Q: What does r2SCAN give for the (100) monoclinic scandium gallium oxide ScGaO3 surface (No. 12)?
A: The surface energy γ is 0.68 J/m².

Task: estimate the r2SCAN result for trigonal manganese niobium oxide Mn3Nb6O11 (No. 164).
Answer: largest local moment 4.14 μB, magnetisation μ0M 0.00 T and FM stabilisation energy against the most favourable competing order -48 meV per magnetic atom

As measured, Ba3(AsO4)2 (R-3m) has a density of 5.6 g/cm³ (trigonal).
Task: estimate the HSE06 result for rhombohedral barium arsenate (No. 166).
Answer: computed smallest direct band-gap energy Eg,dir 6.54 eV, calculated density 5.55 g/cc and energy above the convex hull of competing phases -152 meV/atom

Q: What does r2SCAN give for orthorhombic sodium zinc sulfide Na2ZnS2 (No. 72)?
A: The bulk modulus B is 36 GPa.

Task: estimate the HSE06 result for rhombohedral thallium silver oxide TlAgO2 (No. 166).
Answer: computed smallest direct band-gap energy Eg,dir 0.74 eV

Q: What does r2SCAN give for the (11-2) monoclinic intermetallic Fe6Ga surface (No. 12)?
A: The surface energy γ is 2.28 J/m².

Task: estimate the r2SCAN result for tetragonal ordered MgTe0.2S0.8 (No. 139).
Answer: bulk modulus B 68 GPa

Task: estimate the r2SCAN result for monoclinic radium strontium hydride Ra6Sr7H26 (No. 12).
Answer: atomic volume 18.8 Å³ per atom

When MgMnGe (P4/nmm) is measured, the volume is 17.14 Å³/atom (diffraction).
Q: What does r2SCAN give for MgMnGe (P-62m)?
A: The atomic volume is 17.3 Å³ per atom.

Task: estimate the r2SCAN result for orthorhombic lutetium nickel carbide LuNiC2 (No. 38).
Answer: ΔEf -0.41 eV atom⁻¹

Q: What does r2SCAN give for orthorhombic CaSi6N8 (No. 44)?
A: The ΔEf is -1.26 eV atom⁻¹.

Task: estimate the r2SCAN result for NdFe4B4 (P42/n).
Answer: atomic volume 10.9 Å³ per atom

Task: estimate the HSE06 result for rhombohedral magnesium hafnate (No. 148).
Answer: atomic volume 11.5 Å³ per atom

Task: estimate the r2SCAN result for orthorhombic silver zinc gallium telluride AgZnGaTe3 (No. 20).
Answer: calculated density 5.78 g/cc, energy above the convex hull of competing phases 9 meV/atom and atomisation energy per atom 2.74 eV atom⁻¹

Task: estimate the HSE06 fit to orders, Monte Carlo result for monoclinic lithium nickel aluminum oxide LiNi3AlO5 (No. 12) (remark: classical, and 349 K with the quantum factor).
Answer: T_N (HSE06, fit to magnetic configurations) 174 K

Q: What does r²SCAN+DMFT at 600 K with a fixed double counting, paramagnetic give for FeNiSb4 (P21/c) (double counting: fixed, bands: r2scan, kelvin: 600)?
A: The DMFT-calculated electronic gap of the paramagnet is 0.0 eV, the correlation-induced mass enhancement calculated with DMFT is 1.33, the Sommerfeld coefficient γ per formula unit from DMFT is 3.3 mJ/(mol K²), the max. long-lived local moment mz (DMFT, PM phase) is 0.32 μB and the maximum root-mean-square z component of the instantaneous local moment in DMFT is 1.70 μB.